DFT results

1. Mn₂Sb (dimanganese antimonide) in P4/nmm, spins ferromagnetic: LAK (remark: doubtful: it includes the strain energy of another functional's geometry) enthalpy of formation 0.18 eV/atom [measured: Mn2Sb (P4/nmm): formation enthalpy = -7.8 kcal/mol, or -0.113 eV/atom (298 K)]
2. Mg₆As₃Bi in R3̄m: PET-OMat-S (machine-learned potential) B_0 42 GPa
3. NaAuF₄ (sodium tetrafluoroaurate) in I4/mcm, +1% biaxial strain in the (110) plane: GGA-PBE cell parameter a 5.821 Å, length of lattice vector c 10.80 Å, mass per unit volume 5.372 g/cm³, average distance from each atom to its closest neighbor 2.058 Å, smallest first-neighbour distance of sodium 2.523 Å, largest Na–ligand distance in the first coordination shell 2.539 Å [measured: unstrained NaAuF4 (I4/mcm): a = 5.64, c = 10.49 Å (powder diffraction); unstrained NaAuF4 (KBrF4 type, I4/mcm): density = 5.88 g/cm³ (powder, X-ray density)]
4. Pb₃GeSe₄ in P4/mmm: GGA-PBEsol volume 26.8 A^3/atom
5. Ga₃AlN₃Sb in P3m1, +1% biaxial strain in the (0001) plane: rev-vdW-DF2 ΔE vs. the undeformed cell 2.706 meV per atom, mean in-plane normal stress in the tension-positive convention 2.861 GPa
6. PbSnCdSe3 in I4mm, at 2 GPa: PET-MAD-S 1.6 (machine-learned potential) volume 25.9 A^3/atom
7. VWO5 in I4mm: GGA-PBE volume 16.9 A^3/atom
8. W₃MoS₇Se in P3m1, -1.5% uniaxial strain along [1-100]: GGA-PBE m_h* (harmonic average over directions) 0.876 m0